- Fe2Co3Ni3 (space group P-4m2), +2.25% biaxial strain in the (001) plane: MACE-MPA-0 (machine-learned potential) V/N 11.4 Å3/atom
- Al5InTe3Se3, sheet, +2% biaxial strain in its plane: HSE06@PBE computed band gap 2.13 eV
- ZrMoS₅ (space group I4mm): GFN1-xTB (tight binding) computed minimum direct band gap 0.226 eV
- cadmium gallate spinel, ε_[110] = +1%, uniaxial: HSE06@PBE (remark: doubtful: the k-points may have missed a band edge, or a crossing of bands) computed band gap 3.00 eV; vs experiment: unstrained CdGa2O4 (Fd-3m): band gap 3.5 eV (powder, diffuse reflectance)
- ScKH₂F₂ (space group R3m): revTPSS (remark: doubtful: it includes the strain energy of another functional's geometry) enthalpy of formation -1.92 eV per atom
- Ca4Mn2Fe7O17 (space group P1): PBE+U V/N 12.2 Å3/atom
- RbLiTaNbO₆ (space group R3), lattice fixed to that of KLiTaNbO₆: r2SCAN (remark: doubtful) harmonic mean of the directional hole effective masses 1.844 m₀
- Pb₂MgF₆ (space group P3̄m1): PBE V/N 15.7 Å3/atom